First-principles data

When tetragonal ordered ZnS0.8Te0.2 (I-4) is calculated with PET-OMat-S+D3(BJ) (machine-learned potential) (remark: without LO-TO splitting), the highest Γ-point phonon frequency is 328 1/cm. When orthorhombic SnZr (Cmcm) is calculated with PET-OMat-S (machine-learned potential) (remark: without LO-TO splitting), the highest Γ-point phonon frequency is 208 1/cm. In the lab, unstrained O3Y2 (Ia-3) shows a highest zone-centre phonon of 592 cm⁻¹ (powder, Raman). When B-type O3Y2 (+0.75% uniaxial strain along [100]) is calculated with HSE06 hybrid DFT (remark: without LO-TO splitting), the highest Γ-point phonon frequency is 614 1/cm. When orthorhombic HgLa2Pt2 (Immm) (on the lattice of La2Pt2Zn) is calculated with SevenNet-0 (machine-learned potential) (remark: doubtful: it relaxed to a cell whose proportions differ from the given one's by over 8%; without LO-TO splitting), the highest Γ-point phonon frequency is 148 1/cm. We ran HSE06+D3(BJ) on tetragonal F4Ta (I4/mmm) (remark: without LO-TO splitting) and found that its highest Γ-point phonon frequency is 671 1/cm. We ran DFT (PBEsol) on hexagonal As2BaTi (P63/mmc) (+3.6% biaxial strain in the (0001) plane, other dimensions held) (remark: without LO-TO splitting) and found that its highest Γ-point phonon frequency is 228 1/cm. When CuMn2SnO6 (R3) is calculated with r2SCAN meta-GGA (remark: without LO-TO splitting), the highest Γ-point phonon frequency is 590 1/cm. When Ta2Pb (I4/mmm) (-2.4% biaxial strain in the (110) plane) is calculated with MACE-MPA-0 (machine-learned potential) (remark: without LO-TO splitting), the highest Γ-point phonon frequency is 163 1/cm. When cubic TeZr3 (Pm-3n) is calculated with PET-OMAD-S (machine-learned potential) (remark: without LO-TO splitting), the highest Γ-point phonon frequency is 219 1/cm. We ran HSE06 hybrid DFT on tetragonal InRuSc2 (P4/mmm) (at 6 GPa) (remark: without LO-TO splitting) and found that its highest Γ-point phonon frequency is 329 1/cm. We ran HSEsol on tetragonal FePd3Zn2 (P4/mmm) (remark: doubtful: the run may have ended in a false, metastable or unconverged electronic or spin state; without LO-TO splitting) and found that its highest Γ-point phonon frequency is 233 1/cm. We ran HSE06 hybrid DFT on orthorhombic AsBa4BiO8 (Cmmm) (-0.75% uniaxial strain along [100]) (remark: without LO-TO splitting) and found that its highest Γ-point phonon frequency is 699 1/cm. We ran r2SCAN meta-GGA on Cu2SnGeP4 (I-4) (remark: without LO-TO splitting) and found that its highest Γ-point phonon frequency is 348 1/cm. We ran PET-OMat-S (machine-learned potential) on tetragonal Cl4In2Se (I4/mmm) (remark: without LO-TO splitting) and found that its highest Γ-point phonon frequency is 250 1/cm. When orthorhombic Al2As3Ga (Pmn21) is calculated with DFT (PBEsol) (remark: without LO-TO splitting), the highest Γ-point phonon frequency is 373 1/cm. Experiment gives CSi (3-layer polytype, F-43m) a highest zone-centre phonon of 795 cm⁻¹ (Raman). We ran r2SCAN meta-GGA on 4H-CSi (P63mc) (remark: without LO-TO splitting) and found that its highest Γ-point phonon frequency is 928 1/cm. When NaScCdF6 (P3) is calculated with DFT (PBEsol) (remark: without LO-TO splitting), the highest Γ-point phonon frequency is 459 1/cm. We ran PET-OMAD-S (machine-learned potential) on orthorhombic ordered WSi0.75Ge1.25 (Imm2) (remark: without LO-TO splitting) and found that its highest Γ-point phonon frequency is 354 1/cm. When tetragonal BaFNaS (P4/nmm) (+3.6% uniaxial strain along [001], other dimensions held) is calculated with DFT (PBEsol) (remark: without LO-TO splitting), the highest Γ-point phonon frequency is 309 1/cm. We ran MACE-MPA-0 (machine-learned potential) on cubic P4Sn3 (P-43m) (remark: without LO-TO splitting) and found that its highest Γ-point phonon frequency is 303 1/cm. When RuPt5 (C2/m) is calculated with DFT (PBEsol) (remark: without LO-TO splitting), the highest Γ-point phonon frequency is 209 1/cm. We ran HSE06 hybrid DFT on Heusler Co2FeGa (+1.5% uniaxial strain along [111], other dimensions held) (remark: without LO-TO splitting) and found that its highest Γ-point phonon frequency is 257 1/cm. We ran HSE06 hybrid DFT on tetragonal Ag2CaGe2 (I4/mmm) (+2% uniaxial strain along [110], other dimensions held) (remark: without LO-TO splitting) and found that its highest Γ-point phonon frequency is 256 1/cm. We ran PET-OMat-S (machine-learned potential) on monoclinic Ba3Cl2IP3Sr3 (Cm) (remark: without LO-TO splitting) and found that its highest Γ-point phonon frequency is 240 1/cm.